Simulation summary

In experiments on Si3N4 (P63/m), the volume is 10.40 Å³/atom (295 K, diffraction). willemite-II silicon nitride (I-43d) was studied in DFT-PBEsol, where its volume equals 9.6 Å³/atom. Within DFT-PBEsol, rhombohedral ordered In0.5Ga0.5N (R-3m) is found to have a volume of 11.0 Å³/atom. Within PET-OMat-S (machine-learned potential), cubic ordered Cd0.75Zn0.25 (Pm-3m) is found to have a volume of 21.2 Å³/atom. Measurements on unstrained RbCl (Fm-3m) find a volume of 35.60 Å³/atom (diffraction). B2 rubidium chloride (+0.5% biaxial strain in the (110) plane) was studied in DFT-PBEsol, where its volume equals 29.6 Å³/atom. Within DFT-PBEsol, ZrRuP (Pnma) (-1% uniaxial strain along [001]) is found to have a volume of 14.9 Å³/atom. monoclinic GeSi2 (C2/m) was studied in PW91, where its volume equals 21.8 Å³/atom. Measurements on Bi (R-3m) find a volume of 35.39 Å³/atom (diffraction). simple cubic Bi (Pm-3m) was studied in r2SCAN+D3(BJ), where its volume equals 33.9 Å³/atom. RuPtRh2Al8 (C2/m) was studied in DFT-PBE, where its volume equals 17.2 Å³/atom. monoclinic GaAuCl4 (C2/m) (at 0.5 GPa) was studied in PET-OMat-S+D3(BJ) (machine-learned potential), where its volume equals 22.8 Å³/atom. monoclinic Ni2Co2Zr3Sr3 (Cm) was studied in PET-OMat-S (machine-learned potential), where its volume equals 23.8 Å³/atom. Within r2SCAN+D3(BJ), trigonal ordered AlTe0.5Se0.375S0.125 (P3m1) (-3.6% biaxial strain in the (0001) plane) is found to have a volume of 26.1 Å³/atom. tetragonal ordered In0.25Ga0.25Al0.5N (I-4) (+2.4% uniaxial strain along [100]) was studied in r2SCAN+D3(BJ)-ATM, where its volume equals 11.8 Å³/atom.